Simulation summary

O4 Tm1 V1 (I4_1/amd), (310) surface / r2SCAN / surface energy per unit area: 0.85 J m-2
La8RhIr4 (R-3m) / r2SCAN (remark: the magnetic order is undecided) / magnetic moment per atom: 0.04 μ_B/atom
Hf1 N3 Sc2 (Immm) / r2SCAN / bulk modulus B: 236 GPa
La1 Se2 (P2_1/c) / Boltzmann equation in r2SCAN / wave-like tunneling fraction of the lattice thermal conductivity at 300 K from the Boltzmann transport equation with r2SCAN: 7.32 % / κ_ph anisotropy ratio (max/min, 300 K, r2SCAN-BTE): 1.17 / minimum over directions of the r2SCAN lattice thermal conductivity (LTC) at 300 K: 1.99 W/m-K / average frequency-normalised phonon linewidth at 300 K (Boltzmann transport, r2SCAN): 1.46 % / directionally averaged lattice thermal conductivity κ_L at 300 K from the r2SCAN phonon BTE: 2.21 W/m-K
RbK2Au3P2 (R-3m), (0001) surface / r2SCAN+rVV10 (remark: may be polar) / surface energy per unit area: 0.57 J m-2
S1 Sc4 Se3 (Cmmm) / linear response in PBEsol / electron-phonon coupling constant: 0.47
Lu1 O3 Sm1 (Pnma) / r2SCAN+rVV10 (remark: 4f levels left out) / calculated band gap: 4.99 eV
Mn1 Mo1 O6 Te1 (P2_12_12) / derived from Berry phases for the Born charges (r2SCAN+U+rVV10) / maximum principal-axis Born charge Z* for Mo: 6.22 e
Al3 Ga1 N4 (Pm) / a thermal average over PBEsol's bands (fitted to HSE06's) / n-type conductivity effective mass from HSE06 bands: 0.295 m0
As1 In3 Se3 (Cm) / r2SCAN+rVV10 / density ρ: 5.33 g/cm^3 / formation energy with respect to competing phases: 18 meV atom⁻¹ / crystal binding energy relative to isolated atoms: 3.30 eV atom⁻¹
B2 La1 Rh3 (P6/mmm) / r2SCAN / formation energy per atom: -0.72 eV atom⁻¹
Al1 In2 N3 (Cmc2_1) / QSGW with the vertex / fundamental gap from vertex-corrected quasiparticle self-consistent GW: 2.76 eV / minimum direct band gap from QSGW with vertex corrections: 2.76 eV
N4 Sr4 Zr1 (P-1) / r2SCAN+rVV10 / density ρ: 4.71 g/cm^3 / formation energy with respect to competing phases: -44 meV atom⁻¹ / crystal binding energy relative to isolated atoms: 4.84 eV atom⁻¹
Co2ZnSi (Fm-3m) / r2SCAN / atomic volume: 10.8 A^3/atom
Cu2MgSnSe4 (I-42m) / r2SCAN+rVV10 / density ρ: 5.13 g/cm^3 / formation energy with respect to competing phases: 29 meV atom⁻¹ / crystal binding energy relative to isolated atoms: 3.65 eV atom⁻¹ [measured: density = 5.197 g/cm³ (tetragonal, X-ray density)]
Be1 Co1 Zr1 (Pnma) / r2SCAN / density ρ: 6.54 g/cm^3 / formation energy with respect to competing phases: 45 meV atom⁻¹ / crystal binding energy relative to isolated atoms: 4.99 eV atom⁻¹ / electronic DOS g(E_F): 0.56 per eV per atom
C4 Nb2 Ti3 (C2/m) / r2SCAN / density ρ: 5.98 g/cm^3 / formation energy with respect to competing phases: 4 meV atom⁻¹ / crystal binding energy relative to isolated atoms: 7.24 eV atom⁻¹ / electronic DOS g(E_F): 0.31 per eV per atom
Be1 Te2 Zn1 (P-4m2) / an optimally tuned hybrid (PBE-based) / tuned percentage of short-range HF exchange: 34.4 % / position variance ⟨r²⟩ − ⟨r⟩² of the tuning Wannier function: 3.24 Å²
Te1 V3 (Pm-3n) / r2SCAN / bulk modulus B: 191 GPa
Sc5SbSe4 (C2/m), spin-orbit: if heavy / Eliashberg theory (on r2SCAN's linear response, with PBEsol's spin-orbit correction) / superconducting transition temperature from isotropic Eliashberg theory: 3.6 K / anisotropic Migdal–Eliashberg critical temperature T_c (r²SCAN, SOC-corrected where applicable): 4.0 K / electron-phonon coupling constant: 0.67 / Allen-Dynes logarithmic average frequency ω_ln (r2SCAN, any SOC correction included): 14.2 meV / γ (r2SCAN, with SOC correction if any): 22.43 mJ/(mol K²) / clean-limit London penetration depth (r2SCAN, with any spin-orbit correction): 60 nm
nitratine (NaNO3) / r2SCAN+rVV10 / formation energy per atom: -1.05 eV atom⁻¹ [measured: formation enthalpy = -0.96884 eV/atom (298 K)]
Ag1 Ga1 Hg2 S4 (Pmn2_1), (230) surface / r2SCAN+rVV10 (remark: perhaps lowered by a distortion) / surface energy per unit area: 0.40 J m-2
Mg3 N1 Zn1 (Pm-3m) / r2SCAN / atomic volume: 15.3 A^3/atom
ZrTe (P-6m2) / r2SCAN+rVV10 / density ρ: 7.57 g/cm^3 / formation energy with respect to competing phases: -52 meV atom⁻¹ / crystal binding energy relative to isolated atoms: 5.32 eV atom⁻¹ / electronic DOS g(E_F): 0.12 per eV per atom
Hf2Zn (I4/mmm), (107) surface / r2SCAN+rVV10 / electron work function: 4.02 eV
MgGeO3 ilmenite / r2SCAN+U / atomic volume: 9.7 A^3/atom [measured: volume = 9.67 Å³/atom (diffraction)]
CdAlSbS (R3m) / r2SCAN+rVV10 with the gap of HSE06, with independent particles / film k at 633 nm: 0.03 / index of refraction of the film at 633 nm: 2.96
CdP4 (P21/c) / HSE06 / calculated direct gap E_g^dir: 1.12 eV [measured: band gap = 0.91 eV]
Ca4Al6O12Te (I-43m), (110) surface / r2SCAN (remark: may be polar) / surface energy per unit area: 1.40 J m-2
Al1 Ba1 La1 O4 (P2_12_12_1) / r2SCAN, Reuss's bound at 300 K / r2SCAN-calculated K_Reuss at 300 K: 106.7 GPa
rhombohedral BaTiO3 / Boltzmann equation in r2SCAN / wave-like tunneling fraction of the lattice thermal conductivity at 300 K from the Boltzmann transport equation with r2SCAN: 5.33 % / κ_ph anisotropy ratio (max/min, 300 K, r2SCAN-BTE): 1.08 / smallest principal value of the lattice thermal conductivity tensor at 300 K from the Boltzmann transport equation with r²SCAN: 6.95 W/m-K / average frequency-normalised phonon linewidth at 300 K (Boltzmann transport, r2SCAN): 2.52 % / mean phonon thermal conductivity at 300 K calculated with the r2SCAN functional: 7.34 W/m-K [measured: BaTiO3 (P4mm): thermal conductivity = 6.2 W/(m K) (300 K)]
Bi1 In1 O6 Te1 (P-31c) / r2SCAN with the gap of HSE06, with independent particles / film k at 633 nm: 0.00 / index of refraction of the film at 633 nm: 2.17